Computed values

Formula, Space group, Functional, Remark, Result, observed
ScZn2, P6/mmm, PET-OMAD-S (machine-learned potential), -, elastic stiffness coefficient c44 44.71 GPa; polycrystalline Poisson's ratio ν (Hill average) 0.234; longitudinal acoustic velocity (polycrystalline average) 5.095 km/s; aggregate shear-wave velocity VS 3.001 km/s; Debye temperature (elastic) 387.6 K, -
TiFe2Co5, I4/mmm, EAM (force field), -, elastic stiffness coefficient c44 112.4 GPa; polycrystalline Poisson's ratio ν (Hill average) 0.354; longitudinal acoustic velocity (polycrystalline average) 5.734 km/s; aggregate shear-wave velocity VS 2.728 km/s; Debye temperature (elastic) 400.6 K, -
Zr4InC2S, P-6m2, SevenNet-0 (machine-learned potential), -, elastic stiffness coefficient c44 48.25 GPa; polycrystalline Poisson's ratio ν (Hill average) 0.331; longitudinal acoustic velocity (polycrystalline average) 5.471 km/s; aggregate shear-wave velocity VS 2.753 km/s; Debye temperature (elastic) 356.5 K, -
Zr5Ru4Cu, P4/mmm, MACE-MPA-0 (machine-learned potential), -, elastic stiffness coefficient c44 45.08 GPa; polycrystalline Poisson's ratio ν (Hill average) 0.347; longitudinal acoustic velocity (polycrystalline average) 5.221 km/s; aggregate shear-wave velocity VS 2.529 km/s; Debye temperature (elastic) 325.0 K, -
BaLaPSe, R3m, r2SCAN, -, elastic stiffness coefficient c44 38.59 GPa; polycrystalline Poisson's ratio ν (Hill average) 0.250; longitudinal acoustic velocity (polycrystalline average) 4.394 km/s; aggregate shear-wave velocity VS 2.537 km/s; Debye temperature (elastic) 263.8 K, -
Sc5RuPd4, P4/mmm, PET-OMat-S (machine-learned potential), -, elastic stiffness coefficient c44 45.67 GPa; polycrystalline Poisson's ratio ν (Hill average) 0.339; longitudinal acoustic velocity (polycrystalline average) 4.910 km/s; aggregate shear-wave velocity VS 2.423 km/s; Debye temperature (elastic) 309.7 K, -
LaAuAgGe2, I-4m2, PET-OMAD-S (machine-learned potential), -, elastic stiffness coefficient c44 41.06 GPa; polycrystalline Poisson's ratio ν (Hill average) 0.323, -
Ti4Nb3, I4/mmm, MACE-MPA-0 (machine-learned potential), doubtful: it relaxed to a cell whose proportions differ from the given one's by over 8%, elastic stiffness coefficient c44 20.62 GPa; polycrystalline Poisson's ratio ν (Hill average) 0.401; longitudinal acoustic velocity (polycrystalline average) 4.448 km/s; aggregate shear-wave velocity VS 1.811 km/s; Debye temperature (elastic) 234.4 K, -
ZrTi2Si2, P4/mbm, PET-OMAD-S (machine-learned potential), -, elastic stiffness coefficient c44 96.56 GPa; ω_max(Γ) of the simulation cell 433.4 cm^-1; excess enthalpy over a mechanical mixture of P4/mbm Ti3Si2 and P4/mbm Zr3Si2 52.52 meV per atom; polycrystalline Poisson's ratio ν (Hill average) 0.210; longitudinal acoustic velocity (polycrystalline average) 7.130 km/s; aggregate shear-wave velocity VS 4.319 km/s, -
Fr2BiF6, P-3m1, PBEsol, -, elastic stiffness coefficient c44 10.12 GPa; polycrystalline Poisson's ratio ν (Hill average) 0.310; longitudinal acoustic velocity (polycrystalline average) 2.201 km/s; aggregate shear-wave velocity VS 1.155 km/s; Debye temperature (elastic) 138.7 K, -
Zr5Fe4Co, P4/mmm, EAM (force field), -, elastic stiffness coefficient c44 86.04 GPa; polycrystalline Poisson's ratio ν (Hill average) 0.333; longitudinal acoustic velocity (polycrystalline average) 5.200 km/s; aggregate shear-wave velocity VS 2.602 km/s; Debye temperature (elastic) 346.8 K, -
Ni3In, I4/mmm, PET-OMat-S (machine-learned potential), -, elastic stiffness coefficient c44 80.39 GPa; polycrystalline Poisson's ratio ν (Hill average) 0.349; longitudinal acoustic velocity (polycrystalline average) 4.928 km/s; aggregate shear-wave velocity VS 2.376 km/s; Debye temperature (elastic) 338.4 K, "Ni3In (P63/mmc): Debye temperature = 297 K (single crystal, calorimetric, low-temperature specific heat)"
ScRhAu2, I-4m2, PET-OMat-S (machine-learned potential), -, elastic stiffness coefficient c44 65.16 GPa; polycrystalline Poisson's ratio ν (Hill average) 0.337; longitudinal acoustic velocity (polycrystalline average) 4.024 km/s; aggregate shear-wave velocity VS 1.993 km/s; Debye temperature (elastic) 258.7 K, -
Ba2Zn2O2SeTe, P3m1, SevenNet-l3i5 (machine-learned potential), -, elastic stiffness coefficient c44 20.27 GPa; polycrystalline Poisson's ratio ν (Hill average) 0.300; longitudinal acoustic velocity (polycrystalline average) 3.682 km/s; aggregate shear-wave velocity VS 1.970 km/s; Debye temperature (elastic) 223.5 K, -
Mg2CdZn2Te5, I-4m2, PET-OMAD-S (machine-learned potential), -, elastic stiffness coefficient c44 20.37 GPa; polycrystalline Poisson's ratio ν (Hill average) 0.328; longitudinal acoustic velocity (polycrystalline average) 3.513 km/s; aggregate shear-wave velocity VS 1.778 km/s; Debye temperature (elastic) 188.3 K, -
Rb2AuBr4, P4/mmm, PET-OMAD-S (machine-learned potential), -, elastic stiffness coefficient c44 6.74 GPa; ω_max(Γ) of the simulation cell 187.6 cm^-1; polycrystalline Poisson's ratio ν (Hill average) 0.244; longitudinal acoustic velocity (polycrystalline average) 2.133 km/s; aggregate shear-wave velocity VS 1.242 km/s; Debye temperature (elastic) 124.0 K, -